hafnium vanadium nitride (Hf2VN3) (#139) (with the lattice vectors of Hf2ZrN3) was studied in GGA-PBE, where its spin polarization around the Fermi energy equals 33.63 % and its largest on-site spin moment equals 1.545 μB.
MnBN2 (#164) (at 8 GPa) was studied in TPSS (remark: doubtful), where its spin polarization around the Fermi energy equals -35.27 % and its largest on-site spin moment equals 0.745 μB.
A two-dimensional (2D) nanosheet of NiCrS2Br2 was studied in r²SCAN (remark: doubtful), where its spin polarization around the Fermi energy equals 62.88 %.
hafnium vanadium nitride (Hf3V2N5) (#166) (uniaxial [0001] strain of +3%, laterally clamped) was studied in GGA-PBE, where its spin polarization around the Fermi energy equals 23.26 % and its tension-positive uniaxial stress equals 11.66 GPa.
calcium vanadium niobium oxide (Ca2VNbO6) (#123) was studied in GGA-PBE (remark: doubtful), where its spin polarization around the Fermi energy equals 44.34 %.
Within DFT-LDA, chromium tin oxide (Cr3SnO8) (#12) (ε_biax = +2.25% in the (001) plane) (remark: doubtful: the average over energy may be far from the value at the Fermi level itself, and can even change the other way) is found to have a spin polarization around the Fermi energy of 88.87 %.
Within GGA-PBEsol, LaFeO3 (lanthanum iron oxide) (#74) (at 3 GPa) is found to have a spin polarization around the Fermi energy of -60.34 %, a largest on-site spin moment of 2.495 μB and a ΔH relative to R-3c of 0.070 meV atom⁻¹. Measurements on LaFeO3 (Pnma) at ambient pressure find an ordered moment of 3.77 μB (powder, for Fe, time-of-flight neutron diffraction).
Mn3Fe3Ga2 intermetallic (#38) (ε_biax = -3% in the (010) plane) was studied in GGA-PBEsol, where its spin polarization around the Fermi energy equals 18.77 %, its largest on-site spin moment equals 2.119 μB and its mean in-plane stress (negative in compression) equals -3.389 GPa.
Within GGA-PBEsol, IrRh2Co9 intermetallic (#189) (ε_biax = +1.5% in the (0001) plane) is found to have a spin polarization around the Fermi energy of -30.58 % and a largest on-site spin moment of 1.789 μB.
Within r²SCAN, potassium copper vanadium nitride (KCuVN2) (#115) (ε_biax = -1% in the (001) plane) (remark: doubtful) is found to have a spin polarization around the Fermi energy of 91.26 % and a largest on-site spin moment of 1.103 μB.
potassium gadolinium chromium oxide (KGdCr2O6) (#123) (with the lattice vectors of KGdMo2O6) was studied in GGA-PBE (remark: doubtful), where its spin polarization around the Fermi energy equals 100 %.
TiSi2C2Sn (#156) was studied in GGA-PBEsol (remark: doubtful), where its spin polarization around the Fermi energy equals 35.71 %.
VTaO4 (Cmmm) (+1.2% uniaxial strain along [001]) was studied in GGA-PBE, where its spin polarization around the Fermi energy equals 97.04 %, its largest on-site spin moment equals 1.776 μB, its E_strain equals 1.727 meV atom⁻¹ and its tension-positive uniaxial stress equals 3.435 GPa.
Within revPBE, Ni7Ru intermetallic (#225) is found to have a spin polarization around the Fermi energy of -45.26 % and a largest on-site spin moment of 0.781 μB.
A two-dimensional (2D) nanosheet of VSSe was studied in GGA-PBEsol, where its spin polarization around the Fermi energy equals 1.12 %.
Within GGA-PBEsol, lithium iron palladium oxide (Li3Fe3PdO8) (#166) is found to have a spin polarization around the Fermi energy of -6.50 % and a largest on-site spin moment of 3.756 μB.
Mg4CePtAg2 intermetallic (#166) (uniaxial [11-20] strain of -1.5%, laterally clamped) was studied in GGA-PBEsol, where its spin polarization around the Fermi energy equals 62.20 %, its largest on-site spin moment equals 0.773 μB, its E_strain equals 1.618 meV atom⁻¹ and its tension-positive uniaxial stress equals -1.584 GPa.
WCrO6 (P4/mmm) was studied in GGA-PBE (remark: doubtful), where its spin polarization around the Fermi energy equals -27.97 %.
Mn2CoPd intermetallic (#123) was studied in r²SCAN (remark: doubtful), where its spin polarization around the Fermi energy equals -27.02 %.
Within SCAN, vanadium niobium oxide (VNbO4) (#119) (remark: doubtful: differences from other cells or methods may come from unequal k-meshes, smearings or other settings) is found to have a spin polarization around the Fermi energy of 77.63 %.
LaNdCuO4 (I4mm) was studied in DFT-LDA, where its spin polarization around the Fermi energy equals 95.02 % and its largest on-site spin moment equals 2.743 μB.
SmCo2Al3 intermetallic (#191) (ε_biax = +1.5% in the (0001) plane) was studied in GGA-PBEsol, where its spin polarization around the Fermi energy equals 67.90 %, its largest on-site spin moment equals 5.401 μB and its mean in-plane stress (negative in compression) equals 2.038 GPa.
Within DFT-LDA, manganese cobalt gallium silicide (Mn3Co6Ga2Si) (#164) (remark: doubtful: the average over energy may be far from the value at the Fermi level itself, and can even change the other way) is found to have a spin polarization around the Fermi energy of 58.22 %.
Within GGA-PBE, NbCoAl2 intermetallic (#123) (remark: doubtful) is found to have a spin polarization around the Fermi energy of -20.91 % and a largest on-site spin moment of 0.584 μB.